Simulation summary

Task: estimate the OFR2 result for rhombohedral Co-Ga-Al compound Co3GaAl3 (R-3m) (remark: doubtful: it includes the strain energy of another functional's geometry).
Answer: formation energy per atom -0.4 eV/atom

Q: What does optB88-vdW give for indium replacing hafnium (InHf) in tetragonal cobalt hafnium silicide Co2HfSi2 (I4/mmm) (substituted fraction x = 1/5)?
A: The density of states N(E) averaged over approximately E_F ± 0.4 eV is 0.569 states/eV per atom.

Task: estimate the DFT-HSE06 result for huanzalaite (MgWO4).
Answer: calculated widest band gap in the vicinity of the Fermi level 4.846 eV and calculated energy gap between occupied and unoccupied states 4.846 eV
As measured, it has a band gap of 4.95 eV (77 K, excitation threshold of thermally stimulated luminescence).

Task: estimate the HISS result for cubic zirconium ruthenium antimonide ZrRuSb (F-43m).
Answer: calculated bandgap energy 0.0 eV